{"formula": "K5Li4Au", "sg": "P-3m1", "xc": "DFT-r2SCAN", "ΔE_f [eV atom⁻¹]": -0.08}
{"formula": "Ba3TlN", "sg": "P63/mmc, No. 194", "xc": "DFT-PBEsol", "transport spin polarisation P_t (negative for minority spin) [%]": 0.0}
{"formula": "LiOCN", "sg": "R3m, No. 160", "xc": "rev-vdW-DF2", "net magnetic moment μ [μB/atom]": 0.00}
{"formula": "RbK2BN2", "sg": "I4/mmm, No. 139", "xc": "DFT-r2SCAN", "net magnetic moment μ [μB/atom]": 0.00}
{"formula": "CaPd2Sn2", "sg": "P-4m2, No. 115", "case": "wavelength: 633, thickness: 10", "xc": "PBEsol, for the best-conducting or the mean polarisation", "E_pl of the lowest plasmon mode (best-conducting or average polarization) [eV]": 11.80}
{"formula": "Ti2MoTc", "sg": "Fm-3m", "xc": "DFT-PBEsol", "mean atomic volume [Å3/atom]": 14.8}
{"formula": "Tm4IrHg3", "sg": "P4/mmm, No. 123", "xc": "PBEsol, Reuss's bound at 300 K", "PBEsol Reuss bulk modulus K_R at 300 K [GPa]": 84.8}
{"formula": "LiNiH3", "sg": "Pm-3m", "xc": "DFT-r2SCAN", "mean atomic volume [Å3/atom]": 6.7}
{"formula": "CsLi5S3", "sg": "Pnnm, No. 58", "xc": "DFT-r2SCAN", "mean atomic volume [Å3/atom]": 20.3}
{"formula": "NaPdAg6", "sg": "Fm-3m, No. 225", "xc": "DFT-PBEsol", "Allen–Dynes logarithmic average frequency [meV]": 11.7, "twice the first moment of the Eliashberg function α²F(ω) [meV²]": 21}
{"formula": "BiAlWO6", "sg": "P312", "xc": "DFT-HSE06", "net magnetic moment μ [μB/atom]": 0.00}
{"formula": "LiSrSb", "sg": "Pnma, No. 62", "xc": "HSE06+D3", "calculated energy band gap [eV]": 1.06}
{"formula": "LiBF4", "sg": "I41/amd", "xc": "DFT-HSE06", "calculated energy band gap [eV]": 11.58}
{"formula": "Li8Zr5S14", "sg": "C2/m, No. 12", "xc": "DFT-r2SCAN", "remark": "without LO-TO splitting", "maximum zone-center phonon frequency (no LO-TO splitting) [cm-1]": 422}
{"formula": "Sn2IF3", "sg": "C2221", "xc": "G₀W₀@r2SCAN (with r2SCAN's spin-orbit coupling added)", "smallest direct bandgap in single-shot GW (G₀W₀) with spin–orbit effects [eV]": 4.22, "smallest vertical gap minus band gap by single-shot GW including spin-orbit effects [eV]": 0.18}
{"formula": "TlIBr", "sg": "I4/mmm", "xc": "r2SCAN+rVV10", "crystal density [g/cm^3]": 6.56, "E_coh per atom [eV atom⁻¹]": 2.34, "total DOS at the Fermi energy [per eV per atom]": 0.36}
{"formula": "Rh4GeP", "sg": "P4/mmm, No. 123", "xc": "r2SCAN, from the optical spectrum", "ω_p,intra [eV]": 6.87}
{"formula": "Li2PdSi2", "sg": "I41/amd, No. 141", "xc": "PBEsol with the coupling to phonons", "electronic specific heat coefficient γ [mJ/(mol K²)]": 5.09}
{"formula": "Rb2Pt3S4", "sg": "Fmmm, No. 69", "xc": "r2SCAN+rVV10", "mean atomic volume [Å3/atom]": 24.4, "measured": "volume = 25.59 Å³/atom (diffraction)"}
{"formula": "CuP2", "sg": "Pa-3, No. 205", "xc": "DFT-r2SCAN", "ΔE_f [eV atom⁻¹]": 0.09, "measured": "CuP2 (P21/c): formation enthalpy = -121 kJ/mol (298 K)"}
{"formula": "stibiotantalite (TaSbO4)", "xc": "DFT-r2SCAN", "remark": "without LO-TO splitting", "maximum zone-center phonon frequency (no LO-TO splitting) [cm-1]": 926}
{"formula": "HgInGaS4", "sg": "I-4, No. 82", "xc": "r2SCAN+rVV10", "crystal density [g/cm^3]": 5.17, "E_coh per atom [eV atom⁻¹]": 3.31}
{"formula": "MnP-type ZrTe", "sg": "Pnma, No. 62", "xc": "anisotropic Eliashberg theory in PBEsol", "superconducting transition temperature from anisotropic Eliashberg theory [K]": 0.0}
{"formula": "RbSeO2F", "sg": "Cmc21, No. 36", "xc": "DFT-HSE06", "calculated min. direct gap [eV]": 4.23}